DFT results

crystal & symmetry & system & functional & remark & result & observed \\
\hline
rhombohedral Sc$_{3}$ZrCo$_{8}$ & R3m & neutral cobalt vacancy (site 2 of 4), simulation box of 36 atoms & AM05 & doubtful: the cells may be in different spin or electronic states, so their differences needn't come from the stated change & density of electronic states g(E) within roughly 0.4 eV on either side of the Fermi level 1.301 states/eV per atom & - \\
monoclinic SnGe$_{4}$Si & Pm & indium dopant on a tin site (next to 3 Ge and 1 Si), 1-in-4 replacement & HSE & - & density of electronic states g(E) within roughly 0.4 eV on either side of the Fermi level 0.103 states/eV per atom & - \\
HfZrTiVTe8 & Cm & - & v2-sregTM & - & density of electronic states g(E) within roughly 0.4 eV on either side of the Fermi level 0.436 states/eV per atom; spin polarization near E$_{F}$ 36.06 %; maximum atom-resolved spin moment 1.538 Bohr magnetons & - \\
orthorhombic NbW$_{2}$Mo$_{3}$ & Cmmm & neutral tungsten-on-molybdenum antisite defect (next to 4 Mo and 4 W), simulation box of 36 atoms & r2SCAN+rVV10 & - & density of electronic states g(E) within roughly 0.4 eV on either side of the Fermi level 0.437 states/eV per atom & - \\
orthorhombic Hf$_{3}$ZrAu$_{4}$In$_{2}$ & Amm2 & - & GGA-PBEsol & - & density of electronic states g(E) within roughly 0.4 eV on either side of the Fermi level 0.562 states/eV per atom; G$_{VRH}$ 63.32 GPa; Young's modulus (Voigt–Reuss–Hill average) 166.0 GPa; highest zone-center phonon frequency of the computed cell 206.0 cm-1; formation energy referenced to the P42/mnm phases of Hf$_{2}$Au$_{2}$In and Zr$_{2}$Au$_{2}$In -0.352 meV atom⁻¹; ν (Hill average) 0.310 & - \\
B11 TiAg & - & - & AM05 & - & density of electronic states g(E) within roughly 0.4 eV on either side of the Fermi level 0.590 states/eV per atom & - \\
TbC3O6H3 & #160 & - & OFR2 & - & density of electronic states g(E) within roughly 0.4 eV on either side of the Fermi level 0.236 states/eV per atom; spin polarization near E$_{F}$ -100 %; maximum atom-resolved spin moment 5.762 Bohr magnetons & ordered moment 8.86 μB (for Tb, 1.5 K, neutron powder diffraction in a 3 T field) \\
monoclinic Cu$_{4}$In & C2/c & - & r2SCAN+D3(BJ)-ATM & - & density of electronic states g(E) within roughly 0.4 eV on either side of the Fermi level 0.284 states/eV per atom & - \\
θ-Al$_{2}$Cu & - & sodium dopant on an aluminum site, 3.12% Na-doped & HSE & doubtful & density of electronic states g(E) within roughly 0.4 eV on either side of the Fermi level 0.302 states/eV per atom & - \\
Sr2AgCu3P4 & C222 & - & r2SCAN+rVV10 & - & density of electronic states g(E) within roughly 0.4 eV on either side of the Fermi level 0.332 states/eV per atom & - \\
rhombohedral BaPt$_{2}$CuGa$_{4}$ & R$\bar{3}$m & - & DFT-LDA & - & density of electronic states g(E) within roughly 0.4 eV on either side of the Fermi level 0.432 states/eV per atom & - \\
ScNiSn & P-62m & neutral Ni vacancy (next to 3 Sc and 6 Sn), 27-atom cell & HSE & - & density of electronic states g(E) within roughly 0.4 eV on either side of the Fermi level 0.321 states/eV per atom & - \\
Ti5NbTa2C6 & Amm2 & - & HSEsol & - & density of electronic states g(E) within roughly 0.4 eV on either side of the Fermi level 0.227 states/eV per atom; formation energy referenced to the Cmcm phases of Ti$_{3}$TaC$_{3}$ and Nb$_{3}$TaC$_{3}$ -17.64 meV atom⁻¹ & - \\
Fe2Ni7 & P-31m & Pd substituting for Ni (next to 6 Fe and 6 Ni), 1 in 21 & HSEsol & doubtful: the cells may be in different spin or electronic states, so their differences needn't come from the stated change & density of electronic states g(E) within roughly 0.4 eV on either side of the Fermi level 0.296 states/eV per atom; spin polarization near E$_{F}$ -39.26 %; total magnetization of the cell 35.69 Bohr magnetons; maximum atom-resolved spin moment 3.308 Bohr magnetons & - \\
trigonal AlNbCN & P3m1 & neutral nitrogen-on-aluminum antisite defect (next to 4 C), simulation box of 36 atoms & r²SCAN & - & density of electronic states g(E) within roughly 0.4 eV on either side of the Fermi level 0.171 states/eV per atom & - \\
orthorhombic TaCuGe & Pnma & - & r2SCAN+SOC & - & density of electronic states g(E) within roughly 0.4 eV on either side of the Fermi level 0.193 states/eV per atom & - \\
rhombohedral Au$_{2}$Cu$_{3}$InSn$_{6}$ & R$\bar{3}$ & neutral copper vacancy (next to 1 Au, 1 In and 6 Sn), simulation box of 24 atoms & HSE & - & density of electronic states g(E) within roughly 0.4 eV on either side of the Fermi level 0.343 states/eV per atom & - \\
tetragonal SrPd$_{2}$InSi & P4/nmm & neutral palladium-on-indium antisite defect, simulation box of 30 atoms & r2SCAN+D3(BJ) & - & density of electronic states g(E) within roughly 0.4 eV on either side of the Fermi level 0.484 states/eV per atom & - \\
orthorhombic Y$_{2}$Sb & Pnma & - & AM05 & - & density of electronic states g(E) within roughly 0.4 eV on either side of the Fermi level 1.185 states/eV per atom & - \\
hexagonal V$_{4}$GaSiN$_{2}$ & P$\bar{6}$m2 & manganese dopant on a vanadium site (site 1 of 2), 1-in-16 replacement & optB88-vdW & - & density of electronic states g(E) within roughly 0.4 eV on either side of the Fermi level 0.766 states/eV per atom; spin polarization near E$_{F}$ -1.27 %; total magnetization of the cell 2.838 Bohr magnetons; maximum atom-resolved spin moment 2.508 Bohr magnetons & - \\
TaMo3S6Se2 & P-6m2 & Cl substituting for Se, 1 in 8 & optB88-vdW & - & density of electronic states g(E) within roughly 0.4 eV on either side of the Fermi level 0.160 states/eV per atom & - \\
monoclinic Hf$_{3}$V$_{8}$Mo & Cm & - & r2SCAN+SOC & - & density of electronic states g(E) within roughly 0.4 eV on either side of the Fermi level 1.556 states/eV per atom & - \\
tetragonal FePtPdCu & I$\bar{4}$m2 & neutral palladium-on-platinum antisite defect, simulation box of 32 atoms & DFT-LDA & - & density of electronic states g(E) within roughly 0.4 eV on either side of the Fermi level 0.713 states/eV per atom; spin polarization near E$_{F}$ -53.52 %; total magnetization of the cell 30.54 Bohr magnetons; maximum atom-resolved spin moment 3.082 Bohr magnetons & - \\
HfAuIn & P-6m2 & Mg substituting for In, 1 in 12 & GGA-PBEsol & - & density of electronic states g(E) within roughly 0.4 eV on either side of the Fermi level 0.512 states/eV per atom & - \\